First-principles data

| formula | symmetry | system | theory | remark | electron affinity [eV] | expt. |
|---|---|---|---|---|---|---|
| ordered GaP0.25As0.5Sb0.25 (010) surface | Cm | 8.2 Å slab | r²SCAN | - | 3.9 | - |
| SnPtS2Se2 | Pm | two-dimensional (2D) nanosheet, 3 layers thick | HSE06@PBE | doubtful | 5.2 | - |
| WMoS2Se2 | Cm | sheet, 1 layer | LDA | - | 4.2 | - |
| 1T-tin diselenide | - | two-dimensional (2D) nanosheet, 1 layer thick | PBE+D3(BJ) | - | 5.2 | SnSe2 (P-3m1): electron affinity = 5.18 eV (n-type) |
| HfSiO4 (hafnium silicate) | Cmmm | (010) surface, 6.5 Å slab | GGA-PBEsol | - | 5.3 | - |
| W3MoS8 | Cm | sheet, 1 layer | PBE+D3(BJ) | - | 3.9 | - |
| Bi2Te3 (bismuth telluride) | R-3m | two-dimensional (2D) nanosheet, 2 layers thick | PBE+D3(BJ) | - | 4.4 | Bi2Te3 (R-3m): electron affinity = 5.2 eV |
| ordered LiTa0.5Nb0.5N2 (010) surface | C2/m | 7.6 Å slab | LDA | - | 4.1 | - |
| ordered Cd0.5Zn0.5ClBr | Cm | two-dimensional (2D) nanosheet, 1 layer thick | SCAN | - | 3.4 | - |
| SnGeSiN4 (010) surface | P21/m | 7.8 Å slab | GGA-PBE | - | 5.4 | - |
| SnPtS4 | C2/m | sheet, 1 layer | GGA-PBE | - | 4.9 | - |
| hieratite (potassium fluorosilicate) | - | (110) surface, 5.7 Å slab | r²SCAN | - | 0.8 | - |
| r-BN | R3m | sheet, 2 layers | HSE | doubtful | 1.0 | BN (cubic, F-43m): electron affinity = -0.3 eV |
| NaSb | P21/c | (001) surface, 11.0 Å film | HSE06@PBE | - | 2.5 | - |
| monoclinic zirconium dioxide (001) surface | - | 5.3 Å slab | GGA-PBE | doubtful: the cells may differ in a second way, such as a distortion that only some of them made, so their differences needn't come from the stated change | 3.1 | ZrO2 (phase not stated): electron affinity = 2.4 eV |
| HfSSe | - | two-dimensional (2D) nanosheet | HSE | doubtful | 5.5 | - |
| ordered Mg0.25Cd0.75Se0.5Te0.5 (11-20) surface | P3m1 | 9.0 Å slab | GGA-PBE | - | 4.0 | - |
| GeSSe | P3m1 | two-dimensional (2D) nanosheet, 1 layer thick | HSE | doubtful | 5.3 | - |
| In2GaSb3 (100) surface | Imm2 | 6.8 Å slab | GGA-PBEsol | - | 4.5 | - |
| MgO (magnesium oxide) | - | film, in (001) orientation,, thickness ≈ 8 Å | LDA+U | - | 1.9 | - |
| zinc-blende ZnS (110) surface | F-43m | 7.6 Å slab | PBE0@PBE | - | 2.9 | electron affinity = 3.8 eV ((110) face, photoemission ionisation energy minus band gap) |
| In3TeSeS | Cm | sheet, 1 layer | LDA | doubtful | 4.5 | - |
| CaAl2Si2-type BaCd2As2 (10-11) surface | - | 3.5 Å slab | GGA-PBE | - | 3.0 | - |
| ordered GaAs0.5P0.5 (010) surface | Cm | 17.6 Å slab | HSE06@PBE | - | 3.6 | - |